Simulation summary

AlIr2W [#123]
functional: r2SCAN
volume: 14.1 Å³ per atom

S2Si [#137]
functional: MACE-MPA-0+D3(BJ) (machine-learned potential)
volume: 20.4 Å³ per atom
measured: S2Si (I-42d): volume = 21.34 Å³/atom (diffraction)

AuBiTe [#198]
functional: PET-OMat-S (machine-learned potential)
volume: 28.7 Å³ per atom

MoCuRu3Ni3 [Pmm2]
functional: r2SCAN
volume: 12.6 Å³ per atom

Hf5MnRh4 [#123]
functional: PBEsol
volume: 16.5 Å³ per atom

Al2B2P3Sb [#160]
functional: PBEsol
volume: 17.6 Å³ per atom

Br5Cs2HfI [#107]
functional: vdW-DF-cx
volume: 36.5 Å³ per atom

AlB7Sb8 [#44]
functional: PBEsol
volume: 20.3 Å³ per atom

CoRu7 [#187]
functional: PBEsol
volume: 13.0 Å³ per atom

Ag2GaMg2Y2 [#8]
functional: HSE06
volume: 22.2 Å³ per atom

Co5Ge2RuSi [#38]
functional: HISS
volume: 12.9 Å³ per atom

Cr2ScTe4 [#12]
functional: MACE-MPA-0 (machine-learned potential)
volume: 26.7 Å³ per atom

Pt5Zn4Zr [#123]
functional: PBEsol
volume: 14.6 Å³ per atom

RuSn [#221]
functional: PET-MAD-S 1.6+D3(BJ) (machine-learned potential)
volume: 16.2 Å³ per atom

Fr2NbBr6 [Fm-3m]
functional: r2SCAN
volume: 36.9 Å³ per atom

CaIrRh3Sr [#160]
functional: r2SCAN
volume: 18.4 Å³ per atom

La4Ni3Pt [#25]
functional: PBEsol
volume: 22.4 Å³ per atom

Mg2STe [I-42d]
functional: BLYP
volume: 29.1 Å³ per atom

V5Co8 [R-3m]
functional: MEAM (force field)
volume: 11.8 Å³ per atom

Cr5Mn [#65]
functional: r2SCAN
volume: 11.1 Å³ per atom

Co2RuNiCu3 [Amm2]
functional: SevenNet-0 (machine-learned potential)
volume: 11.8 Å³ per atom

Ga2La3Ni4 [#12]
functional: PET-OMat-S (machine-learned potential)
volume: 19.8 Å³ per atom
measured: volume = 19.89 Å³/atom (diffraction)

Ca3N2 [#167]
functional: MACE-MPA-0+D3(BJ) (machine-learned potential)
volume: 17.6 Å³ per atom

Co2W [#227]
functional: HSE06
volume: 12.5 Å³ per atom

Ti2VCN2 [I4/mmm]
functional: r2SCAN
volume: 9.3 Å³ per atom

AgIn4Rh5 [#123]
functional: r2SCAN
volume: 16.3 Å³ per atom

AgP2BiSe6 [R-3]
functional: r2SCAN+rVV10
volume: 25.7 Å³ per atom
measured: volume = 25.30 Å³/atom (293 K, diffraction)

AgZn2GaS2Se2 [Cm]
functional: SevenNet-0 (machine-learned potential)
volume: 23.0 Å³ per atom

ordered In0.5Ga0.5Sb [#156]
functional: PBEsol
volume: 31.6 Å³ per atom

BiIn10Sn4 [#87]
functional: PBEsol
volume: 30.1 Å³ per atom

PdPtSi4 [#166]
functional: PBEsol
volume: 15.9 Å³ per atom

MoN2Na4OS [#1]
functional: PBEsol
volume: 17.4 Å³ per atom